First-principles data

Compound  Symmetry  Case  Theory  Remark  Result  observed
orthorhombic TiMo  Cmmm, orthorhombic  -  PBEsol  without LO-TO splitting  highest optical phonon frequency at Γ 237 cm⁻¹  -
trigonal ZrTi2Se6  P-3m1, trigonal  -  r2SCAN-L  doubtful: it includes the strain energy of another functional's geometry  formation energy from the elements -1.30 eV per atom  -
monoclinic LiCdInSe3  Cm, monoclinic  -  MACE-MPA-0 (machine-learned potential)  -  compression modulus 32 GPa  -
hcp Ru  P63/mmc  +2% uniaxial strain along [1-100]  r2SCAN  -  DOS within ~0.2 eV of E_F 0.784 states/eV per atom; Fermi velocity averaged over the Fermi surface 6.665 10⁵ m/s; strain energy 8.345 meV/atom; stress along the uniaxial loading direction (positive for tension) 9.800 GPa  -
Ti2RhC  P63/mmc  -  OFR2  doubtful: it includes the strain energy of another functional's geometry  formation energy from the elements -0.82 eV per atom  -
rhombohedral Ti2AlN  R3m, rhombohedral  -  PBEsol  -  ab-plane electron-phonon resistivity at room temperature 14.62 uOhm cm; c-axis ρ_e-ph at room temperature 33.55 uOhm cm; λ 0.258; mean free path of electrons at room temperature 8.356 nm  Ti2AlN (211 MAX phase, P63/mmc): resistivity 34.3 μΩ cm (300 K, sample b, residual resistivity ratio 2.8); Ti2AlN (P63/mmc): resistivity 39 μΩ cm (295 K)
tetragonal LiAuCl2  I-42d, tetragonal  -  PBE0  -  calculated direct band gap 3.247 eV  -
Sc2HfIr2  P-3m1  +1.5% uniaxial strain along [11-20]  r2SCAN  -  lattice constant a 4.479 Å; length of lattice vector c 5.641 Å; theoretical density 10.96 g/cm^3; mean nearest-neighbor separation 2.746 Å; shortest bond length from Sc to its first coordination sphere 2.776 Å; longest Sc bond length in the first coordination shell 3.255 Å  -
orthorhombic Hf4Si3Ge  Pmm2, orthorhombic  -  MS-B86bl  -  DOS within ~0.2 eV of E_F 0.329 states/eV per atom  -
tetragonal SrAl2S4  I422, tetragonal  -  HSE06  -  theoretical density 2.704 g/cm^3; mean nearest-neighbor separation 2.388 Å; lattice constant a 7.499 Å; length of lattice vector c 5.893 Å; mean Sr-site bond distance (CN = 8) 3.176 Å  -
tetragonal Ta3In  P4/mmm, tetragonal  -  PET-OMat-S (machine-learned potential)  without LO-TO splitting  highest optical phonon frequency at Γ 182 cm⁻¹  -
orthorhombic Cu2HgSnSe2Te2  Fmm2, orthorhombic  -  PBEsol  -  DOS within ~0.4 eV of E_F 0.174 states/eV per atom; modulus of rigidity (Hill average) 19.60 GPa; E_VRH 52.69 GPa; maximum zone-centre vibrational frequency of the computational cell 204.3 cm⁻¹; VRH Poisson's ratio 0.344; isotropic aggregate V_P 3.515 km s⁻¹  -
1T-TiTe2  -  under uniaxial strain of +0.5% in the [1-100] direction  GW (G₀W₀@PBEsol)  -  calculated energy band gap 0.00 eV  unstrained TiTe2 (P-3m1): band gap 0 eV (metallic, no gap)
rhombohedral InFeB2O6  R-3, rhombohedral  -  PBEsol+U  not the ground state  max. atomic spin moment m_s 4.200 μ_B  -
Cu2SiTeS2  Cc  -  PBEsol  -  cell volume per atom 19.5 A^3/atom  -
beta-ZrSi  Cmcm  -  PET-OMAD-S (machine-learned potential)  -  modulus of rigidity (Hill average) 87.59 GPa; E_VRH 215.5 GPa; VRH Poisson's ratio 0.231; isotropic aggregate V_P 6.606 km s⁻¹; transverse sound velocity v_t of the polycrystalline aggregate 3.909 km s⁻¹; Θ_D (elastic) 498.6 K  -
tetragonal YRu2P2  I4/mmm, tetragonal  -  r2SCAN  -  theoretical density 7.534 g/cm^3; mean nearest-neighbor separation 2.490 Å; lattice constant a 4.032 Å; length of lattice vector c 9.572 Å; mean Y-site bond distance (CN = 16) 3.113 Å  -
rhombohedral Ga3B4P7  R3m, rhombohedral  -  PET-OMat-S (machine-learned potential)  -  modulus of rigidity (Hill average) 78.50 GPa; E_VRH 190.5 GPa; second-order elastic constant C11 207.4 GPa; second-order elastic constant C12 50.10 GPa; second-order elastic constant C13 51.82 GPa; second-order elastic constant C33 284.6 GPa  -
tetragonal CaNiMnGe2  I-4m2, tetragonal  -  PBEsol+DMFT  -  largest long-lived d-shell local moment in the paramagnetic state 2.738 μ_B; max. instantaneous d moment 3.110 μ_B  -
PbWO5  Cm  -  PET-OMat-S (machine-learned potential)  -  lowest zone-center optical phonon frequency (negative if imaginary) 41.95 cm⁻¹  -
trigonal KNaCu2Se2  P-3m1, trigonal  (0001) in-plane biaxial strain of -2%  PBEsol  without LO-TO splitting  highest optical phonon frequency at Γ 239 cm⁻¹  -
orthorhombic W5Ag  Cmmm, orthorhombic  -  r2SCAN  -  lattice constant a 4.549 Å; b lattice parameter 9.334 Å; length of lattice vector c 4.572 Å; theoretical density 17.57 g/cm^3; mean nearest-neighbor separation 2.720 Å; mean nearest-neighbour (NN) distance of silver for a coordination number of 14 2.951 Å  -
rhombohedral LiSc2NbO6  R3, rhombohedral  -  HSE06  -  calculated direct band gap 5.519 eV  -
rhombohedral Sn2Cd2SeTe3  R3m, rhombohedral  -  rVV10  -  cell volume per atom 30.1 A^3/atom  -